{"formula": "In1 Sb3 Se3 Te3", "sg": "Cm", "xc": "PBE+D3(BJ)", "average spacing between neighboring layers [Å]": 9.610}
{"formula": "CdSnSb₂ (cadmium tin antimonide)", "sg": "R3m", "xc": "DFT (PBE)", "ΔHf [eV atom⁻¹]": 0.00}
{"formula": "ordered In₀.₅Ga₀.₂₅Al₀.₂₅N", "sg": "I4̄", "case": "point defect Al(In)⁰ (site 1 of 2), 32-atom cell, chemical potentials of the pure elements", "xc": "PBE+D3(BJ)", "remark": "doubtful: it includes the strain energy of another functional's geometry", "formation enthalpy [eV]": -2.49}
{"formula": "Hf1 O4 Si1(110) surface", "sg": "F4̄3m", "case": "5.8 Å slab", "xc": "DFT (PBE)", "electron affinity (EA) [eV]": 4.59}
{"formula": "ZrTiN2", "sg": "R-3m", "case": "(11-20) surface, 9.3 Å film", "xc": "DFT (PBEsol)", "average distance from each atom to its closest neighbor [Å]": 2.086, "geometric slab thickness excluding atomic radii [Å]": 7.664, "min. internuclear distance [Å]": 1.972}
{"formula": "AgAl₆ intermetallic", "sg": "R3̄", "xc": "DFT (PBEsol)", "bulk modulus B0 [GPa]": 88}
{"formula": "tetradymite-type Sb2SeTe2", "sg": "R-3m", "case": "sheet, 2 layers", "xc": "r²SCAN+D3(BJ)", "ionization potential [eV]": 4.80}
{"formula": "Bi1 Sb1 Te3", "sg": "R3m", "case": "2D sheet, 3 layers thick", "xc": "optB86b-vdW", "remark": "doubtful", "ionization potential [eV]": 4.85}
{"formula": "C3 Ge2 Sn1", "sg": "P3m1", "xc": "SevenNet-0 (machine-learned potential)", "V/N [Å³ per atom]": 13.7}
{"formula": "ordered Mg₀.₄Zn₀.₆S", "sg": "Cm", "case": "point defect Znᵢ⁰, 30 atoms per supercell", "xc": "DFT (PBEsol)", "theoretical widest DOS gap near the Fermi level EF [eV]": 1.154, "theoretical HOMO-LUMO energy gap ΔEHL [eV]": 1.154}
{"formula": "Ba1 C1 Cl1 N1 S1(010) surface", "sg": "P2₁/m", "case": "4.6 Å slab", "xc": "DFT (PBEsol)", "theoretical E_gap [eV]": 4.14}
{"formula": "AlN", "sg": "Fm-3m", "case": "Ga substituting for Al, 1 in 27", "xc": "PBE0@PBE", "theoretical widest DOS gap near the Fermi level EF [eV]": 6.189, "theoretical HOMO-LUMO energy gap ΔEHL [eV]": 6.189, "measured": "undoped AlN (hexagonal, P63mc): band gap = 6.3 eV"}
{"formula": "ordered In₀.₂₅Ga₀.₇₅Te₀.₂₅Se₀.₇₅", "sg": "P3m1", "xc": "PBE+D3(BJ)", "unit cell dimension a [Å]": 3.910, "c lattice constant [Å]": 16.29}
{"formula": "LiTiO2", "sg": "P4/mmm", "xc": "DFT (PBEsol)", "V/N [Å³ per atom]": 8.5}
{"formula": "K₄Sb₃ (potassium antimonide)", "sg": "Cmcm", "xc": "r²SCAN+D3(BJ)", "remark": "doubtful: it includes the strain energy of another functional's geometry", "ΔHf [eV atom⁻¹]": -0.56}
{"formula": "C1 Si1 W2(112̄0) surface", "sg": "P6̄m2", "case": "8.9 Å slab", "xc": "DFT (PBEsol)", "γ_surf [J/m2]": 2.86}
{"formula": "Cs₂O (cesium oxide)", "sg": "R3̄m", "case": "(112̄0)-oriented surface, 6.4 Å slab", "xc": "HSE06@PBE", "electron affinity (EA) [eV]": 1.44, "measured": "Cs2O (R-3m): electron affinity = 0.6 eV"}
{"formula": "AuCuSn₂ intermetallic", "sg": "P312", "xc": "r2SCAN meta-GGA", "V/N [Å³ per atom]": 20.8}
{"formula": "NaMoO₃ (sodium molybdenum oxide)", "sg": "R3̄c", "xc": "PET-MAD-S 1.6 (machine-learned potential)", "V/N [Å³ per atom]": 11.4}
{"formula": "WS₂ (tungsten sulfide)", "sg": "P6₃/mmc", "case": "2D sheet, 1L", "xc": "optB88-vdW", "ionization potential [eV]": 5.94, "measured": "WS2 (R3m): ionisation energy = 5.74 eV (film, 1 layer)"}
{"formula": "CaMgHf₂P₄ (calcium magnesium hafnium phosphide)", "sg": "P4/mmm", "xc": "r2SCAN meta-GGA", "remark": "doubtful", "density of states within about 0.4 eV of the Fermi energy [states/eV per atom]": 0.234}
{"formula": "Al₅GaSb₆ (aluminum gallium antimonide)", "sg": "Cm", "case": "(010)-oriented surface, 6.6 Å slab", "xc": "DFT (PBE)", "γ_surf [J/m2]": 0.58}
{"formula": "Ge2 Si6 Ta3 Ti1", "sg": "C2", "xc": "PET-OMat-S (machine-learned potential)", "Voigt–Reuss–Hill shear modulus [GPa]": 111.8, "VRH-averaged elastic modulus E [GPa]": 273.3, "maximum phonon frequency at Γ (simulation cell) [1/cm]": 389.9, "formation energy referenced to the C2 phases of Ti₂GeSi₃ and Ta₂GeSi₃ [meV atom⁻¹]": -6.926}
{"formula": "B6P", "sg": "R-3m", "case": "S substituting for P, 1 in 4", "xc": "DFT (PBEsol)", "remark": "doubtful: the moment doesn't fit the electron count, so bands are partly filled on this k-mesh", "theoretical widest DOS gap near the Fermi level EF [eV]": 1.215, "theoretical HOMO-LUMO energy gap ΔEHL [eV]": 0.000, "measured": "undoped B6P (rhombohedral, R-3m): band gap = 3.4 eV (298 K, indirect)"}